Simulation summary

Within PET-OMat-S (machine-learned potential), orthorhombic Co4Rh5Ir (space group Cmmm, #65) (remark: not the ground state) is found to have an average volume per atom of 13 A^3/atom.
Within GGA-PBEsol, In6AsP2Sb3 (space group C2/m) is found to have an average volume per atom of 24 A^3/atom.
Within GGA-PBEsol, cubic PdScAs (space group F-43m, #216) is found to have an average volume per atom of 19 A^3/atom.
Within HSE06+D3, triclinic GaInSTe (space group P1, #1) is found to have an average volume per atom of 29 A^3/atom.
HfTi2N2 (space group Immm) (at 7.5 GPa) was studied in GGA-PBEsol, where its average volume per atom equals 12 A^3/atom.
Within OFR2, tetragonal ZnRuNbHf (space group I4/mmm, #139) is found to have an average volume per atom of 16 A^3/atom.
Within PBE0, Ba4Zn3HgAs4 (space group P1) is found to have an average volume per atom of 29 A^3/atom.
cubic antiperovskite CuNi3N was studied in PET-OMat-S (machine-learned potential), where its average volume per atom equals 10 A^3/atom.
tetragonal Rh2FeZr3 (space group P4/mmm, #123) was studied in TM, where its average volume per atom equals 17 A^3/atom.
Within r²SCAN, tetragonal boron antimonide (BSb) (space group P42/mnm, #136) is found to have an average volume per atom of 19 A^3/atom.
Within GGA-PBEsol, CrCo2Zn (space group Fm-3m) is found to have an average volume per atom of 11 A^3/atom.
tetragonal Al2MgSe4 (space group I-4, #82) was studied in vdW-DF3-opt2, where its average volume per atom equals 25 A^3/atom.
rhombohedral CrGeF6 (space group R-3, #148) was studied in MACE-MPA-0 (machine-learned potential), where its average volume per atom equals 15 A^3/atom.
tetragonal HfY2LaO (space group P4/mmm, #123) was studied in SevenNet-0 (machine-learned potential) (remark: doubtful: it relaxed to a cell whose proportions differ from the given one's by over 8%), where its average volume per atom equals 25 A^3/atom.
rhombohedral SnPb4Te5 (space group R-3m, #166) was studied in r²SCAN+rVV10, where its average volume per atom equals 34 A^3/atom.
Experimentally, unstrained WO3 (P21/c) has a volume of 13.22 Å³/atom (diffraction). beta-tungstia (space group Pbcn, #60) ([100] axis strained uniaxially by +1%) was studied in GGA-PBEsol, where its average volume per atom equals 14 A^3/atom.
Within rVV10, rhombohedral Ga2Au2S3Se (space group R3m, #160) is found to have an average volume per atom of 25 A^3/atom.
Within GAM, hexagonal Sn3Pt2Sc3 (space group P-62m, #189) is found to have an average volume per atom of 21 A^3/atom.
In the lab, unstrained MoTe2 (P63/mmc) shows a volume of 24.96 Å³/atom (diffraction). Within rVV10, 2H-molybdenum(IV) telluride ([1-100] axis strained uniaxially by -1%) is found to have an average volume per atom of 26 A^3/atom.
Within PET-MAD-S 1.6 (machine-learned potential), rhombohedral InHgPSe (space group R3m, #160) is found to have an average volume per atom of 27 A^3/atom.
Within GGA-PBEsol, RaSnF6 (space group R-3) is found to have an average volume per atom of 15 A^3/atom.
As measured, TiB (Pnma) has a volume of 10.67 Å³/atom (diffraction). CrB-type titanium monoboride was studied in rSCAN, where its average volume per atom equals 11 A^3/atom.
tetragonal NiCoScB2 (space group I-4m2, #119) was studied in TM, where its average volume per atom equals 10 A^3/atom.
orthorhombic ZnMg3O4 (space group Cmmm, #65) ((001) plane strained biaxially by -1%) was studied in r²SCAN, where its average volume per atom equals 9 A^3/atom.